Calculated properties

1. TiAu4Ag (C2/m): GGA-PBEsol volume 16.7 Å^3/atom
2. B2Al3P3Sb2 (No. 160): PET-OMAD-S (machine-learned potential) Hill shear modulus 38.85 GPa, VRH-averaged elastic modulus E 100.6 GPa, elastic stiffness c11 122.2 GPa, elastic stiffness c12 49.20 GPa, elastic stiffness c13 55.38 GPa, elastic stiffness c33 183.9 GPa
3. Pb2Zn2Se3Te (R3m): GGA-PBEsol electron effective mass m* 0.47 mₑ
4. scheelite-type LuVO4 (I41/a): r²SCAN volume 11.3 Å^3/atom [experiment: LuVO4 (I41/amd): volume = 12.80 Å³/atom (298 K, diffraction)]
5. ZrAg2Cl6 (No. 148), -1% (0001) biaxial strain: r2SCAN+D3(BJ) a 6.519 Å, length of lattice vector c 17.67 Å, mass per unit volume 3.981 g/cm^3, ⟨dNN⟩ 2.500 Å, distance from zirconium to the closest atom in its first coordination shell 2.474 Å, maximum first-shell Zr–neighbour separation r_max 2.474 Å
6. Be4S3O (No. 215), lattice fixed to that of Be4Se3O: HSE computed lowest direct bandgap 3.575 eV
7. α-quartz silicon dioxide, +4.5% shear deformation between [1-100] and [0001]: HSE06+BSE binding energy E_bind of the lowest momentum-direct exciton 1.224 eV, n(589 nm) with excitonic effects 1.599 [experiment: unstrained SiO2 (quartz, P3121): refractive index = 1.544 (optical frequencies); unstrained SiO2 (α-quartz, P3121): exciton binding energy = 0.6 eV (single crystal, approximate, absorption edge minus first exciton peak)]
8. BiYNa2Te3Se (No. 6): AK13 average ε∞ 6.990, static refractive index n(0) averaged over directions 2.644
9. CdCu2SiSTe2Se (No. 8), +3.6% shear deformation between [100] and [010]: AM05 strain energy 1.404 meV atom⁻¹, tangential stress 0.516 GPa
10. Ba2AuP (R-3m): PET-OMAD-S (machine-learned potential) ΔEf -0.80 eV atom⁻¹
11. TlLiNa2I4 (No. 65), -0.5% (010) biaxial strain: GGA-PBEsol lowest optical-branch frequency at the BZ center (negative for an imaginary mode) 31.10 cm^-1, average ε∞ 4.463, static refractive index n(0) averaged over directions 2.113
12. HfTi5Mo2Ga4 (C2/m): r2SCAN+SOC ΔEf -0.46 eV atom⁻¹
13. ordered In0.4Al0.6P (No. 119), pressure: 1 GPa: vdW-DF3-opt2 volume 22.3 Å^3/atom
14. Cu3Ba (No. 166), lattice fixed to that of BaPt3: HSEsol computed band-gap energy 0.00 eV
15. Mg2CuSi2 (P4/mbm): r2SCAN+SOC N(E) within ~0.2 eV of EF 0.365 states/eV per atom
16. Ru3Zr2Hf (No. 123), uniaxial [001] strain of -3%: r²SCAN mean lateral strain ε_lat 0.651 %
17. anticotunnite lithia, uniaxial [010] strain of +1%, laterally clamped: r²SCAN strain energy 0.394 meV atom⁻¹, uniaxial stress (+ tensile, − compressive) 1.647 GPa
18. GaB3AsBi3 (No. 8): LAK (remark: doubtful: it includes the strain energy of another functional's geometry) energy of mixing ΔE_mix (reference states: Ga4AsBi3 and B4AsBi3, both in space group I-42m) 97.13 meV atom⁻¹
19. GaAl3P3Sb (Cm), -3% uniaxial strain along [010], other dimensions held: GGA-PBEsol lowest optical-branch frequency at the BZ center (negative for an imaginary mode) 46.60 cm^-1
20. Rb2FCl (No. 166), lattice fixed to that of Cs2FCl: HSE computed band-gap energy 5.71 eV
21. ScAg2NaCl6 (No. 148), uniaxial [1-100] strain of +1%: DD-r2SCANH (remark: doubtful: differences from other cells or methods may come from unequal k-meshes, smearings or other settings) computed lowest direct bandgap 6.177 eV
22. Al2W2SO7 (No. 44): r²SCAN largest normal-mode wavenumber at the simulation cell's Brillouin-zone center 873.5 cm^-1
23. GaCl3 (gallium(III) chloride) (No. 2): G0W0+BSE binding energy E_bind of the lowest momentum-direct exciton 1.661 eV, lowest bright exciton energy 5.785 eV, n(589 nm) with excitonic effects 1.703
24. Ni4SnSiO8 (F-43m): GGA-PBEsol computed band-gap energy 0.44 eV
25. Ag2CsI3 (No. 71): WC (remark: doubtful) electron effective mass m* 0.37 mₑ
26. La2Ca3 (No. 166), pressure: 8 GPa: GGA-PBEsol N(E) within ~0.2 eV of EF 1.341 states/eV per atom
27. ordered Sn0.5Ge0.5As (No. 122): HISS (remark: doubtful: it relaxed to a cell whose proportions differ from the given one's by over 8%) volume 25.1 Å^3/atom
28. Cu2HgSnTeSe3 (Cm): AM05 (remark: doubtful: it includes the strain energy of another functional's geometry) ΔEf -0.22 eV atom⁻¹
29. ordered GaTe0.5S0.5 (No. 164): r2SCAN+D3(BJ) (remark: without LO-TO splitting) highest Γ-point phonon frequency 313 cm^-1
30. Sr4Te3 (No. 166), pressure: 0.5 GPa: r²SCAN a 4.645 Å, length of lattice vector c 45.79 Å, mass per unit volume 4.270 g/cm^3, ⟨dNN⟩ 3.316 Å, distance from tellurium to the closest atom in its first coordination shell 3.311 Å, maximum first-shell Te–neighbour separation r_max 3.328 Å
31. AlRhF6 (R-3): r²SCAN low-frequency dielectric constant 5.0
32. Ru2CaSb2 (No. 139), lattice fixed to that of LaRu2Sb2: GGA-PBEsol N(E) within ~0.2 eV of EF 0.365 states/eV per atom, intraband plasma frequency ωp (isotropic average) 3.556 eV, unscreened plasma energy in the basal plane 3.130 eV, Drude ħω_p (c-axis component) 4.282 eV, orientation-averaged ρλ product 21.55 10⁻¹⁶ Ω m², resistivity–mean free path product in the basal plane 26.49 10⁻¹⁶ Ω m²